First-principles data

Within DD-r²SCANH+SOC, caesium peroxide (space group Cmce) ([010] axis strained uniaxially by +0.75%) is found to have a computed electronic band gap of 4.81 eV. Within HSE06, TiSiO4 (space group I-4) (+3% biaxial strain in the (001) plane, other dimensions held) is found to have a computed electronic band gap of 5.47 eV. Sr$_2$OTe (space group P4/nmm) (at the lattice parameters of Ba$_2$OTe) was studied in evGW@r²SCAN, where its computed electronic band gap equals 3.78 eV. Sr$_2$Al$_3$Ge (space group R$\bar{3}$m) was studied in r2SCAN, where its computed electronic band gap equals 0.00 eV. ZnLi$_{2}$GeS$_{2}$Se$_{2}$ (space group C2) was studied in HSE06, where its computed electronic band gap equals 2.80 eV. K2MgBrClI2 (space group Immm) was studied in PBE0-1/3, where its computed electronic band gap equals 5.81 eV. Within HSE06, ScZrAl (space group P4/nmm) is found to have a computed electronic band gap of 0.00 eV. trifluorosilane (space group Cmc2$_1$) (4.5 GPa) was studied in DD-r²SCANH, where its computed electronic band gap equals 13.66 eV. Within HSE12s+SOC, ordered ZrS$_{0.5}$Se$_{0.5}$Te (space group P3m1, trigonal) (uniaxial [11-20] strain of +1.6%) is found to have a computed electronic band gap of 0.00 eV. Within PBEsol, NiCoO2 (space group R-3m) is found to have a computed electronic band gap of 0.00 eV. RuSbS (space group P2$_1$/c) was studied in HSE06, where its computed electronic band gap equals 1.55 eV. Within HSE06, Hf$_2$TeSe$_4$S$_2$ (space group C2) is found to have a computed electronic band gap of 2.07 eV. Tl2SCl6 (space group Immm) (on the lattice of K2SCl6) was studied in HSE06, where its computed electronic band gap equals 2.94 eV. Within PBEsol+D3, wurtzite cadmium(II) selenide (4 GPa) is found to have a computed electronic band gap of 0.96 eV. In experiments on CdSe (P63mc) at ambient pressure, the band gap is 1.74 eV (300 K). Within HSE06, Ca3AlN3 (space group P4/mmm) (+1% uniaxial strain along [001]) is found to have a computed electronic band gap of 0.00 eV. Within HSE06, YPd$_2$In (space group Fm$\bar{3}$m) is found to have a computed electronic band gap of 0.00 eV. Within HSE12, Hf$_3$PbO$_8$ (space group Immm) is found to have a computed electronic band gap of 3.42 eV. Within HSE06, MgHgZn2S4 (space group R3m) (+2.4% biaxial strain in the (0001) plane, other dimensions held) is found to have a computed electronic band gap of 1.86 eV. Within HSE06+D3, MgSnO$_2$ (space group I4mm) (+0.5% equibiaxial strain in (100)) is found to have a computed electronic band gap of 2.95 eV. Within HSE06+D3(BJ), AlSe (space group C2/m) is found to have a computed electronic band gap of 1.99 eV. Within r2SCAN, As$_3$P (space group P$\bar{3}$m1) is found to have a computed electronic band gap of 0.00 eV. Ga5PAs4 (space group I-4m2) was studied in DD-RSH-CAM, where its computed electronic band gap equals 1.58 eV. As measured, Ga5PAs4 (alloy, F-43m) has a band gap of 1.62 eV (300 K). Fe$_2$InGe (space group Fm$\bar{3}$m) was studied in r2SCAN (remark: not the ground state), where its computed electronic band gap equals 0.00 eV. Within r²SCANh, K$_2$AlInO$_4$ (space group P2/m) is found to have a computed electronic band gap of 4.30 eV.